Simulation summary

Task: estimate the r²SCAN result for orthorhombic Br1 Cl5 Cs1 Si1 Tl1 in Imm2, No. 44 (remark: without LO-TO splitting).
Answer: highest zone-center phonon 404 cm⁻¹

Q: What does r2SCAN+D3(BJ) give for monoclinic As1 Cl1 Se1 in C2/m, No. 12 (at 1 gigapascals) (remark: without LO-TO splitting)?
A: The highest zone-center phonon is 281 cm⁻¹.

Q: What does r²SCAN give for D03 Fe3Ga in Fm-3m (+2.25% shear strain between [001] and [110]) (remark: without LO-TO splitting)?
A: The highest zone-center phonon is 300 cm⁻¹.

Q: What does r2SCAN+D3(BJ) give for trigonal ordered Hf0.2Ti0.8S0.8Se1.2 in P3m1, No. 156 (ε_[1-100] = -3.6%, uniaxial) (remark: without LO-TO splitting)?
A: The highest zone-center phonon is 381 cm⁻¹.

Q: What does PET-OMAD-S (machine-learned potential) give for GaAl3As2PSb in Pm (+1% biaxial strain in the (001) plane, other dimensions held) (remark: without LO-TO splitting)?
A: The highest zone-center phonon is 391 cm⁻¹.

Q: What does r²SCAN give for scheelite SrWO4 (ε_[110] = +0.75%, uniaxial) (remark: without LO-TO splitting)?
A: The highest zone-center phonon is 932 cm⁻¹.
As measured, unstrained SrWO4 (I41/a) has a highest zone-centre phonon of 921 cm⁻¹ (room-temperature Raman scattering).

Task: estimate the GGA-PBEsol result for tetragonal Ni1 Ta1 in P4/nmm, No. 129 (+0.75% equibiaxial strain in (001)) (remark: without LO-TO splitting).
Answer: highest zone-center phonon 224 cm⁻¹

Q: What does HISS give for trigonal C1 F2 N2 Sr2 in P-3m1, No. 164 (ε_[1-100] = +1%, uniaxial) (remark: without LO-TO splitting)?
A: The highest zone-center phonon is 2201 cm⁻¹.

Q: What does PET-MAD-S 1.6 (machine-learned potential) give for tetragonal As1 Br1 Zn2 in I-42d, No. 122 (remark: without LO-TO splitting)?
A: The highest zone-center phonon is 299 cm⁻¹.

Q: What does r²SCAN give for trigonal Al3 As6 Ga2 In1 in P3m1, No. 156 (remark: without LO-TO splitting)?
A: The highest zone-center phonon is 382 cm⁻¹.

Task: estimate the GGA-PBEsol result for chalcopyrite AgGaSe2 (remark: without LO-TO splitting).
Answer: highest zone-center phonon 237 cm⁻¹
Experimentally, AgGaSe2 (I-42d) has a highest zone-centre phonon of 252 cm⁻¹ (by infrared spectroscopy).

Task: estimate the PET-MAD-S 1.6 (machine-learned potential) result for hexagonal Cu3 In1 Pd2 in P-62m, No. 189 (remark: without LO-TO splitting).
Answer: highest zone-center phonon 230 cm⁻¹

Q: What does GGA-PBEsol give for rhombohedral Bi2 Ca1 O6 Zr1 in R3, No. 146 (at 1.5 gigapascals) (remark: without LO-TO splitting)?
A: The highest zone-center phonon is 637 cm⁻¹.

Task: estimate the PET-MAD-S 1.6 (machine-learned potential) result for monoclinic As3 Ca1 in C2/m, No. 12 (remark: without LO-TO splitting).
Answer: highest zone-center phonon 244 cm⁻¹

Task: estimate the GGA-PBEsol result for cubic Au1 Na1 Te1 in F-43m, No. 216 (remark: without LO-TO splitting).
Answer: highest zone-center phonon 196 cm⁻¹

Q: What does PET-MAD-S 1.6 (machine-learned potential) give for monoclinic Sb1 Sc4 Te4 in C2/m, No. 12 (ε_[001] = -3%, uniaxial) (remark: without LO-TO splitting)?
A: The highest zone-center phonon is 224 cm⁻¹.